| formula | symmetry | case | theory | V/N [A^3/atom] | experiment |
|---|---|---|---|---|---|
| calcite-type BGaO3 | - | - | DFT-PBEsol | 9 | volume = 8.53 Å³/atom (100 K, diffraction) |
| NiAs-type CrSb | P63/mmc | spins alternating (10-10) planes | DFT-PBEsol | 19 | CrSb (P63/mmc): volume = 19.88 Å³/atom (diffraction) |
| lithium aluminum oxide LiAlO2 | P4mm | - | rev-vdW-DF2 | 13 | LiAlO2 (P41212): volume = 10.52 Å³/atom (diffraction) |
| GeSi7Ta2W2 | Imm2 | - | AM05 | 14 | - |
| tantalum titanium vanadium germanide Ta2TiVGe4 | P2/m | - | DFT-PBEsol | 17 | - |
| MnCuAl2 | P4/mmm | - | DFT (LDA) | 12 | - |
| ordered Ga0.5Al0.5N | Cm | - | DFT-PBE | 11 | - |
| ordered Sc0.5In0.5N | R-3m | -1.5% strain applied along the [0001] axis | DFT-PBEsol | 12 | - |
| bcc W | - | (110) biaxial strain, ε = -0.5% | SevenNet-l3i5 (machine-learned potential) | 16 | unstrained W (Im-3m): volume = 15.85 Å³/atom (diffraction) |
| Cd4SSe2Te | Cm | -2% uniaxial strain along [010] | Stillinger-Weber (force field) | 28 | - |
| BaHfN2 | R3m | -1.2% biaxial strain in the (0001) plane | PET-MAD-S 1.6+D3(BJ) (machine-learned potential) | 19 | - |
| O3SiZn | Cm | (001) biaxial strain, ε = -1% | rigid-ion Morse (force field) | 10 | unstrained O3SiZn (C2/c): volume = 11.05 Å³/atom (diffraction) |
| monoclinic P4Ru | - | - | DFT-PBE | 16 | P4Ru (P-1): volume = 15.44 Å³/atom (diffraction) |
| Pb2SeTe | R-3m | - | DFT (LDA) | 30 | - |
| WReS2Se2 | Pm | - | PBE+D3(BJ) | 18 | - |
| ordered Cd0.5Zn0.5S | P3m1 | - | PET-OMAD-S (machine-learned potential) | 22 | - |
| SrFe2F7 | C2 | - | PBE+U | 14 | - |
| γ′-Co3Ta | - | (110) biaxial strain, ε = +1.5% | EAM (force field) | 13 | unstrained Co3Ta (Pm-3m): volume = 12.36 Å³/atom (diffraction) |
| lanthanum indium antimonide LaInSb | I41md | under 2 GPa pressure | SevenNet-l3i5 (machine-learned potential) | 30 | - |
| B2CLuNi2 | I4/mmm | - | MACE-MPA-0 (machine-learned potential) | 11 | - |
| intermetallic TaTi2W4Al | P4/mmm | - | DFT-r2SCAN | 16 | - |
| intermetallic Ru2CoSn | Fm-3m | - | DFT-PBEsol | 14 | - |
| ilmenite TiFeO3 | R-3 | - | PET-OMat-S (machine-learned potential) | 11 | volume = 10.53 Å³/atom (diffraction) |
| O2PtS2Sr2 | I4/mmm | - | DFT-PBE | 19 | - |